DFT results

NaSrFeF6 in P212121; DFT (PBEsol); bulk modulus 43 GPa
Zr4NbC5 in R-3m; r2SCAN meta-GGA; shear modulus 184 GPa; Young's modulus 442 GPa
FeIn8Ga7Sb16 in I-42m; r²SCAN+rVV10; density 5.64 g/cm³; energy above competing phases 55 meV/atom; cohesive energy 3.01 eV/atom; states at Fermi level 0.00 per eV per atom
(010) In3AsSe3 surface in Cm; r²SCAN+rVV10; surface energy 0.6 J/m2
BaTl8 in I4/mmm; r²SCAN+rVV10; volume 30 Å³/atom
Bi3InO6 in R-3; r²SCANh; formation energy -1.3 eV/atom
Ba6Mg23 in Fm-3m; r2SCAN meta-GGA; formation energy -0.1 eV/atom
ZnIn2SnO6 in R3; HSE06 hybrid DFT; formation energy -1.6 eV/atom
L12 HfAl3, Li_{i}; r2SCAN meta-GGA; binding energy of one added Li atom -1.89 eV; voltage for one added Li atom -1.89 V; volume that one added Li atom takes up 12.4 Å³; change of the cell's net moment with one Li atom added 0.00 μB
(10-1) ScHf3S6 surface in C2/m; DFT (PBEsol); work function 4.1 eV
K2PtAs2Se6 in P-3; r²SCAN+rVV10; formation energy -0.6 eV/atom
Ag3Ge5P6 in I-43m; r2SCAN meta-GGA; net magnetic moment 0.0 μB/atom
Zn2InGaO5 in P63/mmc; HSE06 hybrid DFT; theoretical band gap 3.1 eV; vs observed: band gap = 3.23 eV (powder, optical gap)
CsCl-type CoBe; r2SCAN meta-GGA; volume 9 Å³/atom; vs observed: volume = 8.85 Å³/atom (diffraction)
(010) Sc7Ni2Te2 surface in Imm2; r2SCAN meta-GGA; surface energy 0.9 J/m2
AgCuZnSnTe4 in I-4; r2SCAN meta-GGA; density 5.92 g/cm³; energy above competing phases 10 meV/atom; cohesive energy 2.84 eV/atom